formula	space group	case	theory	remark	result	observed
AuBe	P213	-	DFT (PBEsol)	-	volume per atom 12.6 A^3/atom	volume = 12.71 Å³/atom (diffraction)
CdHgSSe	R3m, No. 160	neutral Cd vacancy, 28-atom cell	DFT (r2SCAN)	-	mean outward NN displacement Δr around the defect -0.227 angstrom; maximum host-atom displacement Δr_max 0.239 angstrom	-
ordered Sc0.5Al0.5N	C2/m, No. 12	-	DFT (r2SCAN)	-	volume per atom 10.0 A^3/atom	-
Pd2Pt2GeSi3	Pm, No. 6	-	DFT (PBEsol)	-	formation energy -0.64 eV/atom	-
WMoSe4	C2/m	sheet, 1 layer	PBE+D3(BJ)	-	energy of cleavage 0.57 J m-2	-
YGe2SbTe5	P3m1, No. 156	As substitutional on Te (next to 3 Sb), 5% As	rev-vdW-DF2	doubtful	lattice parameter c 17.33 angstrom	-
CoNiSi4	R-3m, No. 166	neutral Ni vacancy, 24-atom cell	DFT (r2SCAN)	-	average DOS within approximately ±0.4 eV of the Fermi level 0.220 states/eV per atom	-
ordered InP0.5As0.5	P-4m2, No. 115	neutral In vacancy, 32-atom cell	DFT (PBEsol)	-	mean outward NN displacement Δr around the defect -0.383 angstrom; maximum host-atom displacement Δr_max 0.493 angstrom	-
ordered Cd0.5Zn0.5Te	P-4m2, No. 115	-	DFT (PBEsol)	-	calculated largest spacing between adjacent energy levels near the Fermi level 0.862 eV; calculated energy gap between occupied and unoccupied states 0.862 eV	-
PbSiGe2	P-4m2, No. 115	neutral F interstitial, 32-atom cell, from the pure elements	DFT-LDA	doubtful: it includes the strain energy of another functional's geometry	ΔE_f -2.61 eV	-
wurtzite CdO (11-20)	-	7.3 Å film	r2SCAN+rVV10	-	ionization energy 6.05 eV	-
Ge3Sb2Se2STe3	Cm	-	DFT (PBEsol)	-	volume per atom 26.6 A^3/atom	-